Q: What does GGA-PBEsol give for Co3TlN (Pm-3m) (no spin)?
A: The N(E) within ~0.4 eV of EF is 1.245 states/eV per atom and the E − E(FM start) is 47.53 meV per Co atom.

Task: estimate the GGA-PBEsol result for SnPbAu2Te4 (I-4, No. 82) (remark: doubtful).
Answer: N(E) within ~0.2 eV of EF 0.277 states/eV per atom

Task: estimate the GGA-PBEsol result for Ga3InN4 (P-4m2, No. 115).
Answer: average volume per atom 12 Å3/atom

Task: estimate the r²SCAN result for Al2La (Fd-3m, No. 227) (at the lattice parameters of EuAl2).
Answer: N(E) within ~0.2 eV of EF 0.550 states/eV per atom

Q: What does PET-OMat-S (machine-learned potential) give for WTiCrN3 (P3m1, No. 156)?
A: The lowest zone-center optical phonon frequency (negative if imaginary) is 63.58 cm-1.

Q: What does PET-OMAD-S (machine-learned potential) give for Ga2AlP2As (Imm2, No. 44)?
A: The average volume per atom is 21 Å3/atom.

Task: estimate the GGA-PBEsol result for TiZrC2 (C2/m, No. 12).
Answer: calculated E_gap 0.0 eV

Q: What does r²SCAN give for Sn3TiS4Se4 (Cm, No. 8) (under uniaxial strain of -3% in the [100] direction)?
A: The maximum distance from Ti to its first-shell neighbors is 2.661 Å and the average transverse strain is 0.866 %.

Q: What does PET-MAD-S 1.6+D3(BJ) (machine-learned potential) give for SnSiO4 (P-42_1m, No. 113) (at the lattice parameters of SnGeO4)?
A: The bulk modulus K is 151 GPa.

Q: What does GGA-PBE give for Sr2HfSnO6 (P4/mmm)?
A: The cell length a is 5.820 Å, the unit cell dimension c is 4.140 Å, the crystallographic density Dx is 6.731 g/cc and the mean nearest-neighbour (NN) spacing is 2.230 Å.

Q: What does WC give for GaInTe2 (I222, No. 23) (-1% (100) biaxial strain)?
A: The average volume per atom is 29 Å3/atom.

Task: estimate the r²SCAN result for a two-dimensional (2D) nanosheet of CsF (at the lattice parameters of TlF) (remark: doubtful).
Answer: directionally averaged hole effective mass (harmonic mean) 3.837 m0

Task: estimate the GGA-PBE result for W3GeSi5 (Fmm2, No. 42) (at 16 gigapascals).
Answer: N(E) within ~0.2 eV of EF 0.088 states/eV per atom

Task: estimate the PBEsol+D3(BJ) result for Ga2TeSe (P-3m1, No. 164) (+2.4% (0001) biaxial strain).
Answer: average volume per atom 27 Å3/atom

Task: estimate the MS2 result for CrTi3N (Pm-3m, No. 221) (at 1.5 gigapascals).
Answer: magnetic moment per atom 0.2 μB per atom

Q: What does revPBE give for Mo6CaS8 (R-3) (-1.6% uniaxial strain along [0001]) (remark: doubtful)?
A: The N(E) within ~0.4 eV of EF is 0.460 states/eV per atom.

Q: What does PET-OMat-S (machine-learned potential) give for chalcopyrite ZnGeAs2 (under uniaxial strain of +0.5% in the [001] direction) (remark: without LO-TO splitting)?
A: The top zone-centre optical mode is 257 cm-1.
Measurements on unstrained ZnGeAs2 (I-42d) find a highest zone-centre phonon of 276 cm⁻¹ (room-temperature micro-Raman).

Task: estimate the LDA result for MgO (Fm-3m, No. 225) (under uniaxial strain of +1.5% in the [111] direction).
Answer: calculated Eg (direct) 4.880 eV
In the lab, unstrained MgO (Fm-3m) shows a band gap of 7.8 eV.

Q: What does PBE+D3(BJ) give for CdGeS2 (I4/mcm, No. 140) (under uniaxial strain of +2.25% in the [001] direction)?
A: The density of states at the Fermi energy is 0.375 states/eV per atom, the strain-induced change in total energy is 3.951 meV per atom and the uniaxial stress (+ tensile, − compressive) is 2.236 GPa.

Q: What does GGA-PBEsol give for ScSr2VO6 (P4/mmm)?
A: The average volume per atom is 12 Å3/atom.

Q: What does optB86b-vdW give for Al2PAs (P-4m2, No. 115)?
A: The average volume per atom is 22 Å3/atom.

Task: estimate the GGA-PBE result for Pd3Co3Sc2 (P6_3/mmc, No. 194).
Answer: average volume per atom 15 Å3/atom

Task: estimate the r²SCAN result for Ga5AlP2As4 (R3).
Answer: calculated E_gap 1.3 eV

Q: What does SevenNet-0 (machine-learned potential) give for CuAsF4 (R-3m, No. 166)?
A: The elastic tensor component C11 is 132.2 GPa, the elastic tensor component C12 is 105.2 GPa, the elastic tensor component C13 is 76.59 GPa, the elastic tensor component C33 is 117.3 GPa and the elastic tensor component C44 is -9.19 GPa.